BeAg2SnTe4 (space group C2) by HSE06 => computed energy band gap 1.10 eV
Ca2Sc3O6 (space group C2/m) by r²SCAN+D3(BJ)-ATM => DOS within ~0.4 eV of EF 0.258 states/eV per atom
ordered CsSrP0.5As0.5 (space group P4mm), -2.25% biaxial strain in the (001) plane, other dimensions held by PBEsol => E(ε) − E(0) 5.893 meV atom⁻¹, mean biaxial stress (tension positive) -1.088 GPa
Fe6Cu3PdMn2 (space group P4/mmm) by PET-OMat-S (machine-learned potential) (remark: without LO-TO splitting) => highest-frequency Γ mode without LO–TO splitting 248 cm^-1
C2H8ClN5O (space group P-1), at 6 GPa by HSE06+D3 => mean atomic volume 7.8 Å³/atom [lab value: C2H8ClN5O (P-1) at ambient pressure: volume = 9.67 Å³/atom (120 K, diffraction)]
ordered In0.875Al0.125N (space group Amm2) by r²SCAN (remark: doubtful: the gap is so narrow that the bands may be inverted) => average electron effective mass 0.04 m_0
Cd2ZnSSe2 (space group Cmc21) by HLE16 => computed minimum direct band gap 2.296 eV
Fe3CoPd2 (space group C2/m) by AM05+SOC => DOS within ~0.2 eV of EF 0.834 states/eV per atom, highest spin magnetic moment among all atomic sites 2.788 Bohr magnetons, maximum absolute site-resolved orbital moment m_orb 0.078 Bohr magnetons